At the r²SCAN level, Ir₂CoSb (I4/mmm, no. 139) shows a B0 of 235 GPa.
At the r²SCAN level, Hf₂Ta₄W₇ (R3̄m, no. 166) shows an average volume per atom of 17.9 Å³/atom.
According to PBEsol+DMFT at 600 K with J = 0.32 eV and a fixed double counting, paramagnetic, NbVN₂ (P6₃/mmc, no. 194) (j: 0.32, double counting: fixed, bands: pbesol, kelvin: 600) has a paramagnetic DMFT band gap of 0.0 eV, a DMFT mass renormalization of 1.44, an electronic specific heat coefficient γ per formula unit from dynamical mean-field theory of 7.5 mJ/(mol K²), a largest PM-state long-lived site magnetic moment along one axis calculated with DMFT of 0.40 μ_B and a largest equal-time local moment ⟨m_z²⟩^(1/2) from dynamical mean-field theory (DMFT) of 1.69 μ_B.
According to r²SCAN, Th₂Fe₂In (P6̄m2, no. 187) has an average volume per atom of 24.5 Å³/atom.
At the r²SCAN level, Ti₃B (Pnma, no. 62) shows a density of 4.53 g/cc, an energy relative to competing phases of 86 meV/atom, a cohesive energy Ec of 5.42 eV atom⁻¹ and a density of states at the Fermi level of 0.25 per eV per atom.
According to r²SCAN, OsSbO₄ (P2₁/m, no. 11) has an average volume per atom of 13.0 Å³/atom.
According to r²SCAN+U, Mn₂Mo₃O₈ (P6₃mc, no. 186) has a calculated Eg^dir of 1.98 eV.
At the r²SCAN+U level, Mg5VO6 (P-3m1) shows an average volume per atom of 9.4 Å³/atom.
According to r²SCAN+rVV10, GaGeF₇ (P2₁/c, no. 14) has a magnetization M of 0.00 μB per atom.
According to r²SCAN, Mg₂Fe₁₃V₈O₃₂ (C2/m, no. 12) has a heat of formation of -2.13 eV atom⁻¹.
According to r²SCAN, Mn₆O₆TeF₆ (R3̄, no. 148) has a heat of formation of -2.24 eV atom⁻¹.
According to r²SCAN, CaMnGe (P6̄2m, no. 189) has a calculated band gap Eg of 0.00 eV.
At the r²SCAN level, germanium dioxide (Pnma, no. 62) shows a B0 of 41 GPa. As measured, GeO2 (P42/mnm) has a bulk modulus of 259 GPa (single crystal, ultrasonics).
According to revTPSS, YMgCu₄ (F4̄3m, no. 216) has a magnetization M of 0.00 μB per atom.
According to r²SCAN+U+rVV10, AgVNO₅ (P1̄, no. 2) has an average volume per atom of 12.2 Å³/atom.
At the r²SCAN level, YRu₂O₅ (Pnma, no. 62) shows an average volume per atom of 10.9 Å³/atom.